When SrMg₂Zn (space group Cmcm, orthorhombic) is calculated with r2SCAN, the cell volume per atom is 26.8 A^3/atom.

We ran r2SCAN on Ca₅Cu₂Sn (space group I4/mcm, tetragonal) and found that its cell volume per atom is 28.5 A^3/atom.

We ran r2SCAN on NpTa₃O₁₀ (space group Fddd, orthorhombic) and found that its cell volume per atom is 13.6 A^3/atom.

When C₂₀H₁₆Cl₂O₄S₂ (space group P-1, triclinic) is calculated with r2SCAN+rVV10, the cell volume per atom is 10.2 A^3/atom. Experiment gives it a volume of 10.71 Å³/atom (150 K, diffraction).

We ran r2SCAN+U+rVV10 on CsTlMnBr4 (space group P21/m) and found that its cell volume per atom is 34.9 A^3/atom.

When C₁₆H₁₄O₅ (space group P2₁, monoclinic) is calculated with r2SCAN+rVV10, the cell volume per atom is 9.7 A^3/atom.

We ran r2SCAN on BaSrGe3 (space group Cmcm) and found that its cell volume per atom is 28.7 A^3/atom.

When SrZn₃ (space group Cmcm, orthorhombic) is calculated with r2SCAN, the cell volume per atom is 21.7 A^3/atom.

We ran r2SCAN on NiPd₆Cu₅ (space group Cmmm, orthorhombic) and found that its cell volume per atom is 13.2 A^3/atom.

When YMg₂Pt₉ (space group P4/mmm, tetragonal) is calculated with r2SCAN, the cell volume per atom is 15.8 A^3/atom.

When Na₂SnO₃ (sodium metastannate) (space group C2/m, monoclinic) is calculated with r2SCAN, the cell volume per atom is 12.0 A^3/atom.

We ran r2SCAN+U+rVV10 on CoUI₆ (space group P-1, triclinic) and found that its cell volume per atom is 39.8 A^3/atom.

We ran r2SCAN on Zr₃Co₂AuAl₃ (space group P-62m, hexagonal) and found that its cell volume per atom is 16.8 A^3/atom.

When CaLa₂Pd₃ (space group P4/mmm, tetragonal) is calculated with r2SCAN, the cell volume per atom is 23.8 A^3/atom.

We ran r2SCAN on Cd₃O₂(SO₄) (space group P-1, triclinic) and found that its cell volume per atom is 14.0 A^3/atom.

When Na₂PdBr₅ (space group Cmcm, orthorhombic) is calculated with r2SCAN+rVV10, the cell volume per atom is 28.9 A^3/atom.